formula, space group, system, functional, result, lab value
Al6 Se7, P2₁/m, -, PBE, formation energy -0.6 eV/atom, -
ordered Ga₀.₇₅Al₀.₂₅N, Cm, on the lattice of In3AlN4, r2SCAN, average nearest-neighbour interatomic distance 2.074 Å; average Ga-site bond length (4 nearest neighbors) 2.112 Å, -
omega-phase titanium, -, -, PBEsol, volume per atom 16 Å³ per atom, Ti (P63/mmc): volume 17.66 Å³/atom (diffraction)
titanium(IV) oxide (TiO₂), P3₂21, +1.6% biaxial strain in the (0001) plane, PET-OMAD-S (machine-learned potential), E(ε) − E(0) 1.990 meV atom⁻¹; avg. in-plane stress (+ = tension) 1.067 GPa, -
ordered GaP₀.₅Sb₀.₅, P4̄m2, on the lattice of Ga2AsSb, PBEsol, bulk modulus B0 48 GPa, -
titanium monoaluminide (TiAl), R3̄m, -, r2SCAN, DOS within ~0.2 eV of EF 1.042 states/eV per atom; average band velocity magnitude at EF 2.994 10⁵ m/s, -
ordered W₀.₇₅Mo₀.₂₅S₀.₅Se₁.₅, Pm, +3% uniaxial strain along [010], HSE06@PBE, calculated minimum direct band gap 1.650 eV, -
VCoSi, Pnma, +1.5% biaxial strain in the (001) plane, PET-OMAD-S (machine-learned potential), E(ε) − E(0) 6.084 meV atom⁻¹; avg. in-plane stress (+ = tension) 5.455 GPa, -